Simulation summary

According to MACE-MPA-0 (machine-learned potential), LiNbO3-type ZnSnO3 [R3c] (-1% [11-20] uniaxial strain) has a volume of 11.7 Å³ per atom.
According to DFT-PBE, Ir1 Ni3 Si8 [P4/mmm] has a volume of 13.9 Å³ per atom.
At the PET-OMAD-S+D3(BJ) (machine-learned potential) level, Ca1 O6 Sn1 Sr1 Ti1 [Pmmm] shows a volume of 12.1 Å³ per atom.
According to DFT-PBE, Ca1 Fe4 Hf1 [P-6m2] (spin-unpolarized) (remark: doubtful) has a volume of 14.1 Å³ per atom.
At the PET-OMat-S (machine-learned potential) level, Al4 Ga1 P5 [R3m] (+1% equibiaxial strain in (0001)) shows a volume of 21.2 Å³ per atom.
According to DFT-PBEsol, Al4 Co1 Ni3 [R-3m] (+3% equibiaxial strain in (0001)) has a volume of 12.2 Å³ per atom.
According to SevenNet-l3i5 (machine-learned potential), Br5 Cl1 Cs2 Pb2 [Fmm2] has a volume of 41.0 Å³ per atom.
At the PET-OMat-S (machine-learned potential) level, Ga5AlP4As2 [P3m1] shows a volume of 22.2 Å³ per atom.
According to vdW-DF-cx, Zr2HfCN2 [P3m1] has a volume of 12.1 Å³ per atom.
At the DFT (LDA) level, Ba3 Bi1 Na1 O6 [R-3c] (+1% [1-100] uniaxial strain) shows a volume of 16.8 Å³ per atom.
According to MACE-MPA-0 (machine-learned potential), Er1 H6 K1 Zn1 [P3m1] (remark: not the ground state) has a volume of 10.1 Å³ per atom.
At the DFT-PBE level, Cr1 F6 K2 Mg1 [I4/mmm] (external pressure of 5 GPa) shows a volume of 13.3 Å³ per atom.
At the revPBE level, C3 Nb2 Ta1 [R32] shows a volume of 11.7 Å³ per atom.
According to SevenNet-0 (machine-learned potential), La1 Na1 O6 Ti2 [Fm-3m] (external pressure of 6 GPa) has a volume of 11.5 Å³ per atom.
At the DFT-PBEsol level, xenotime-type ScAsO4 shows a volume of 11.6 Å³ per atom.
According to DFT-PBEsol, Cd1 O3 Si1 [Cm] has a volume of 11.0 Å³ per atom. As measured, Cd1 O3 Si1 (P21/c) has a volume of 12.62 Å³/atom (293 K, diffraction).
At the DFT-PBEsol level, Fe1 Li2 Te2 [P-4m2] (-0.5% equibiaxial strain in (001)) (remark: not the ground state) shows a volume of 24.3 Å³ per atom.
At the GFN1-xTB (tight binding) level, Ge2 Si1 [Imm2] (external pressure of 8 GPa) shows a volume of 21.6 Å³ per atom.
According to DFT-r2SCAN, Bi3 Sn3 Th2 [R-3m] (-1.5% [0001] uniaxial strain) has a volume of 28.5 Å³ per atom.
At the PET-MAD-S 1.6 (machine-learned potential) level, Cd1 Hg1 S2 [P3m1] shows a volume of 25.8 Å³ per atom.
According to DFT-PBEsol, B1 YSe has a volume of 23.0 Å³ per atom. In the lab, it shows a volume of 23.19 Å³/atom (diffraction).
According to PET-OMat-S (machine-learned potential), rock-salt GaP [Fm-3m] has a volume of 17.2 Å³ per atom. When GaP (F-43m) is measured, the volume is 20.24 Å³/atom (diffraction).
At the DFT-r2SCAN level, As2 Se1 Zn4 [P-6m2] shows a volume of 23.8 Å³ per atom.
According to LAK, Cd2 Mg2 Se3 Te1 [Cm] has a volume of 30.2 Å³ per atom.
According to DFT-PBEsol, Cs3BrI2 [I4/mmm] (-2.25% biaxial strain in the (001) plane) has a volume of 50.8 Å³ per atom.
According to MACE-MPA-0+D3(BJ) (machine-learned potential), 1T-SnSe2 [P-3m1] (-2% biaxial strain in the (0001) plane) has a volume of 25.0 Å³ per atom. In experiments on unstrained SnSe2 (P-3m1), the volume is 25.74 Å³/atom (diffraction).
According to DFT-PBE, Li1 Mn2 Na1 S4 [Pmm2] (+0.5% equibiaxial strain in (001)) (remark: not the ground state) has a volume of 17.7 Å³ per atom.
According to MS2, Sn1 Ti3 [Pm-3m] has a volume of 17.7 Å³ per atom.
At the PBE+D3(BJ) level, Al4 As3 Sb1 [R3m] shows a volume of 24.3 Å³ per atom.
According to MACE-MPA-0 (machine-learned potential), hexagonal CdTe (input geometry: Cmc2_1, No. 36) has a volume of 36.9 Å³ per atom. Experiment gives CdTe (F-43m) a volume of 34.01 Å³/atom (diffraction).
At the SCAN level, CsKPtF6 [F-43m] shows a volume of 17.5 Å³ per atom.
According to WC, VMoN2 [P-3m1] (+1.5% biaxial strain in the (0001) plane) has a volume of 9.4 Å³ per atom.